Task: estimate the at 1064 nm, r2SCAN carried to HSE06's gap by Miller's rule result for PrHfSbO6 (space group P312, no. 149).
Answer: largest nonlinear optical coefficient d at 1064 nm with all waves polarised in the same direction 0.61 pm/V, d_powder(1064 nm) 0.42 pm/V and nonlinear optical figure of merit d²/n³ for phase matching at 1064 nm 0.04 pm²/V²

Q: What does BSE on r2SCAN give for magnesium hafnate (space group R-3, no. 148)?
A: The O K-edge XLD is 1.40 Mb and the BSE depth of the lowest-energy O K-edge XAS peak below the CBM is 1.8 eV.

Task: estimate the r2SCAN+rVV10 result for CaHgSn2P4 (space group I-4, no. 82).
Answer: volume 26.9 Å3/atom

Task: estimate the r²SCAN result for Ba2SrUO6 (space group P2_1/c, no. 14).
Answer: lattice thermal conductivity along the a axis at 300 K from the Boltzmann transport equation with r2SCAN 1.84 W/m-K, κph(300 K) parallel to b from the Peierls–Boltzmann equation at the r²SCAN level 1.63 W/m-K, lattice thermal conductivity κL in the c direction at 300 K from the phonon BTE with the r2SCAN functional 1.81 W/m-K, thermal-conductivity-weighted median phonon mean free path at 300 K from r2SCAN BTE calculations 21.5 nm, isotopically pure average lattice thermal conductivity at 300 K (r2SCAN, BTE) 1.73 W/m-K and 4ph scattering rate Γ_4ph normalised by the total rate for heat-carrying modes at 300 K (BTE with r2SCAN force constants) 15.9 %

Q: What does r2SCAN+rVV10 give for cadmium diarsenide (space group I4_122, no. 98)?
A: The G is 22 GPa and the E is 57 GPa.

Q: What does r2SCAN+DMFT at 600 K with a fixed double counting give for MnFe5 (space group Amm2, no. 38)?
A: The light transmittance τv (metal film, thickness 10 nm, DMFT) is 19 %, the paramagnetic gap from the DMFT optics calculation is 0.0 eV, the DMFT optical spectral weight below 0.5 eV relative to band theory is 70 %, the absorption coefficient at a wavelength of 5000 nm from dynamical mean-field theory is 36.0 per μm, the DMFT-calculated reflectivity R at λ = 5000 nm is 87 % and the DMFT solar absorptance of a flat surface is 28.2 %.

Task: estimate the r2SCAN+U result for beta-sodium manganese dioxide.
Answer: largest atomic magnetic moment 3.31 μB, saturation magnetization 0.00 T and FM stabilisation energy against the most favourable competing order -75 meV per magnetic atom
When NaMnO2 (C2/m) is measured, the ordered moment is 2.92 μB (for Mn, neutron powder diffraction).

Task: estimate the r²SCAN result for La2Ni5Cu12 (space group R-3m, no. 166).
Answer: principal plasma energy ratio ħω_p,mid/ħω_p,max 0.89, solar absorptance αs (flat surface) 35 %, visible light transmittance of a film 200 nm thick 0.00 %, LSPR quality factor −ε′/ε″ (λ = 555 nm) 0.36, R(555 nm) 61 % and ΔR between polarizations at 555 nm 7 points

Q: What does vdW-DF-cx give for Zr3Te2 (space group I4/mmm)?
A: The calculated E_gap is 0.00 eV.

Task: estimate the r2SCAN+rVV10 result for Cs4Ti3S14 (space group C2/c, no. 15).
Answer: net magnetization 0.00 μ_B/atom

Q: What does r2SCAN+D4 give for La2RhBr2 (space group P-3m1, no. 164)?
A: The theoretical density is 5.72 g/cm³, the energy relative to competing phases is 65 meV/atom and the total DOS at the Fermi energy is 0.62 per eV per atom.

Task: estimate the HSE result for CuNpSe2 (space group P21/c).
Answer: calculated E_gap 1.28 eV

Task: estimate the r2SCAN+U result for MgCoGe2O6 (space group C2/c, no. 15).
Answer: calculated smallest valence-to-conduction band separation at the same k-point 2.56 eV and calculated band gap with SOC 2.49 eV

Q: What does r²SCAN give for Zr4N5 (space group I4/m, no. 87)?
A: The G is 129 GPa and the E is 322 GPa.

Task: estimate the strained cells' levels (r2SCAN, without spin-orbit coupling) result for AgScO2 (space group P6_3/mmc, no. 194) (temperature: 300, bands: hse06, carriers: holes, doping: 19).
Answer: deformation potential constant for holes 2.6 eV

Task: estimate the Boltzmann equation in r2SCAN, with As's mass set to 127.6 result for Gd3As2Te (space group C2/m, no. 12) (temperature: 300, mass of: As, mass: 127.6).
Answer: mean phonon Γ/ω at 300 K (r2SCAN BTE, atomic mass of one species altered) 0.43 %, off-diagonal share of the phonon thermal conductivity at 300 K from r2SCAN Boltzmann transport with one atomic species assigned a different mass 1.85 %, four-phonon contribution to the total scattering rate of heat-carrying phonons at 300 K with one element's mass modified (BTE, r2SCAN) 12.3 % and phonon MFP at 50% κL accumulation at 300 K from the r2SCAN BTE with the atomic mass of one element modified 44.6 nm